CaAl2SiGeO8 (space group P3)
functional: DFT (r2SCAN)
mean electronic relative permittivity: 2.616
long-wavelength refractive index (mean over directions): 1.617
birefringence (extraordinary less ordinary index): 0.000
measured: CaAl2SiGeO8 (phase not stated): refractive index 1.608 (at 589 nm, least principal value)

HfMgPd2 (space group Fm-3m, No. 225)
functional: DFT (PBEsol)
remark: without LO-TO splitting
top optical phonon: 267 cm⁻¹

MgPbYZn2 (space group I-4m2, No. 119)
functional: r²SCAN+SOC
volume: 21.5 Å³ per atom

rhombohedral bismuth iron oxide (space group R3c, No. 161), -1% uniaxial strain along [0001]
functional: TM
volume: 12.2 Å³ per atom
measured: unstrained BiFeO3 (R3c): volume 12.40 Å³/atom (10 K, diffraction)

Al2Bi5Ga3 (space group I-4m2, No. 119)
functional: r²SCAN+SOC
density of states within about 0.2 eV of the Fermi level: 0.074 states/eV per atom

BrCl4ITl2Zr (space group Cm, No. 8), +1.5% biaxial strain in the (001) plane
functional: DFT (r2SCAN)
lowest optical phonon at the zone centre (negative if imaginary): 18.69 cm⁻¹
mean electronic relative permittivity: 3.909
long-wavelength refractive index (mean over directions): 1.977

Ni3In (space group I4/mmm)
functional: hybrid DFT (HSE06)
elastic Debye temperature: 339.3 K
measured: Ni3In (P63/mmc): Debye temperature 297 K (single crystal, calorimetric, low-temperature specific heat)

HfN4TaZr2 (space group P3m1, No. 156)
functional: r²SCAN+SOC
density of states within about 0.2 eV of the Fermi level: 0.342 states/eV per atom

FePdSc2 (space group P4/mmm, No. 123)
functional: MACE-MPA-0 (machine-learned potential)
energy of formation: -0.53 eV per atom

Al2CuRu (space group Fm-3m, No. 225)
functional: PET-OMat-S (machine-learned potential)
shear modulus (Hill average): 47.98 GPa
Young's modulus (Hill average): 130.8 GPa
elastic constant C11: 177.8 GPa
elastic constant C12: 149.1 GPa
elastic constant C44: 101.1 GPa
Poisson's ratio (Hill average): 0.363

BaIn2P2 (space group R-3m, No. 166)
functional: DFT (r2SCAN)
volume: 28.2 Å³ per atom
measured: BaIn2P2 (P21/m): volume 26.92 Å³/atom (90 K, diffraction)

Hf4TaW3Si4 (space group I-42m), -2.25% biaxial strain in the (001) plane
functional: hybrid DFT (HSE06)
lowest optical phonon at the zone centre (negative if imaginary): -35.14 cm⁻¹

GeO4Ti (space group C2221, No. 20), on the lattice of GeSiO4
functional: PBEsol+DMFT
computed band gap: 5.66 eV

Ga4AlP4Sb (space group Imm2), -3% biaxial strain in the (001) plane, other dimensions held
functional: DFT (PBEsol)
lowest optical phonon at the zone centre (negative if imaginary): 46.79 cm⁻¹

AgBrI3Na3 (space group Pm-3m, No. 221)
functional: SevenNet-0 (machine-learned potential)
longitudinal speed of sound in a polycrystal: 2.662 km/s
transverse speed of sound in a polycrystal: 1.375 km/s
elastic Debye temperature: 145.9 K

KLiMg3O4 (space group Cm, No. 8)
functional: BEEF-vdW
computed smallest direct gap: 3.500 eV

PbS2Se2Si (space group C2, No. 5)
functional: PET-OMat-S (machine-learned potential)
bulk modulus: 11 GPa

Li2HgSnSeTe3 (space group Cm), +0.8% uniaxial strain along [010]
functional: DD-r²SCANH
computed smallest direct gap: 1.420 eV

AuB4 (space group R-3m, No. 166)
functional: HISS+SOC
computed band gap: 0.00 eV

InN4Sc3 (space group P4/mmm, No. 123), +1.5% uniaxial strain along [001]
functional: DFT (LDA)
volume: 11.4 Å³ per atom

Be4CdTe5 (space group I-4m2, No. 119)
functional: DFT (LDA)
hole mass (harmonic mean over directions): 0.307 m_e

SrMg2Bi2 (space group I4/mmm)
functional: DFT (PBEsol)
volume: 30.2 Å³ per atom

LiSi2Sb3 (space group Imm2)
functional: hybrid DFT (HSE06)
bulk modulus: 42 GPa

F2NiO2 (space group P-1, No. 2)
functional: r²SCAN+rVV10
lowest optical phonon at the zone centre (negative if imaginary): 162.4 cm⁻¹